Calculated properties

We ran r²SCAN on Ba3Bi2 (R-3) and found that its theoretical E_g is 0.19 eV.

We ran PBEsol on BaAg2SiS4 (I222) and found that its theoretical minimum vertical band gap is 1.062 eV. Measurements on BaAg2SiS4 (I-42m) find a smallest direct gap of 2.7 eV (powder, diffuse reflectance).